Calculated properties

r2SCAN predicts that the lanthanum indium nitride LaInN2 in R-3m, #166 (temperature: 300) has a largest eigenvalue of κ_lat (r2SCAN, phonon BTE, T = 300 K) of 4.12 W/mK, an isotropic average of the lattice thermal conductivity tensor at 300 K without isotopic disorder (phonon Boltzmann equation, r2SCAN meta-GGA) of 4.03 W/mK, a proportion of the scattering of heat-conducting phonons due to four-phonon processes at 300 K with the r²SCAN meta-GGA of 14 %, a κ-weighted median phonon MFP (r2SCAN, BTE, 300 K) of 8.9 nm, a r2SCAN-BTE κ_l ∥ a at 300 K of 3.99 W/mK and a lattice contribution to the thermal conductivity along b at 300 K (Boltzmann transport, r2SCAN meta-GGA) of 3.99 W/mK.

HSE06 gives ZnAlON in Pna21, #33 a HSE06 BTE lattice thermal conductivity κ_L in the best-conducting direction at 300 K of 19.64 W/mK.

Boltzmann equation in the hybrid HSE06, with Ga's mass set to 27 gives ScGa(BO3)2 in R-3, #148 (temperature: 300, mass of: Ga, mass: 27.0) a ⟨κ_l⟩ (300 K, BTE, HSE06, one element assigned a different mass) of 18.55 W/mK, a κ_L along the highest-κ_L direction with one element's mass modified (BTE, HSE06, 300 K) of 18.97 W/mK, a smallest principal value of the HSE06 BTE lattice thermal conductivity tensor at 300 K with the mass of one element artificially altered of 17.70 W/mK, a lattice thermal conductivity anisotropy ratio κ_max/κ_min at 300 K (BTE, HSE06, one element's mass changed) of 1.07, a mean lattice thermal conductivity κ_l at 300 K from HSE06 Boltzmann transport, with all elements monoisotopic and one assigned a different mass of 18.73 W/mK and a mean relative phonon linewidth at 300 K (BTE, HSE06, one element's mass changed) of 0.96 %.

r2SCAN predicts that SiO2 in C2, #5 has a maximum thickness-extensional electromechanical coupling k_t² of 0.5 %, a maximum longitudinal piezoelectric stress coefficient of 0.10 C/m2, a maximum effective transverse piezoelectric coefficient e31,f of 0.15 C/m2, a largest ratio of the squared effective piezoelectric coefficient e31,f to the absolute permittivity of 0.6 GPa, a minimum principal piezoelectric strain coefficient for a field along the polar axis of -2.7 pC/N and a largest shear piezoelectric strain constant of 6.1 pC/N.

r2SCAN gives spinel MgCo2O4 a density of 5.19 g/cm^3, a signed distance to the hull of all other phases (positive above) of -32 meV atom⁻¹ and an E_coh per atom of 5.06 eV/atom.

r2SCAN gives Pt3GeO8 in P2/m, #10 (temperature: 300) a lattice thermal conductivity along the c axis at 300 K (BTE, r2SCAN) of 37.18 W/mK.

Experiment gives YOF (R-3m) a band gap of 7.2 eV (powder). r2SCAN predicts that trigonal YOF has a calculated smallest direct gap of 5.49 eV.

r2SCAN predicts that the (102) face of lead uranium oxide PbU2O2 in I4/mmm, #139 has an E_surf of 0.91 J m-2.

r2SCAN gives the cesium sodium sulfide Cs2NaS in P63/mmc, #194 (spin-orbit: if heavy) an e-ph-limited resistivity at 300 K, minimised over current direction of 9.45 micro-ohm cm, a resistivity anisotropy ρ_max/ρ_min of 16.08, a ρ_ph(77 K) from Ziman's formula (r2SCAN, with any SOC correction) of 2.77 micro-ohm cm, a relative increase in electron-phonon resistivity with temperature at 300 K in r²SCAN (spin-orbit correction included, if any) of 0.347 % per K, a r2SCAN Drude scattering time τ of electrons at 300 K, including any SOC correction of 85.8 fs and a bare plasma frequency from the r2SCAN functional, after any correction for spin-orbit effects of 2.04 eV.

r2SCAN gives Zn2AuInSn2Te8 in P-4 a density of 5.97 g/cm^3, a signed distance to the hull of all other phases (positive above) of 24 meV atom⁻¹ and an E_coh per atom of 2.71 eV/atom.

PBEsol gives the Ac-Mg-In compound Ac2MgIn in Fm-3m, #225 a shear modulus of 20 GPa and a modulus of elasticity of 51 GPa.

r2SCAN gives YVGe3 in P63/mmc a magnetic moment per atom of 0.00 μB per atom.

r2SCAN+rVV10 gives Lu3Ga5O12 garnet a formation energy per atom of -2.85 eV/atom.

r2SCAN gives U4PdGa12 in Im-3m a shear modulus of 69 GPa and a modulus of elasticity of 166 GPa.

HSE06 predicts that TaCu3Po4 in P-43m has a calculated band gap E_g of 1.42 eV.

r2SCAN+rVV10 predicts that the (10-11) face of lithium beryllium phosphide LiBeP in R3m, #160 has an E_surf of 0.85 J m-2.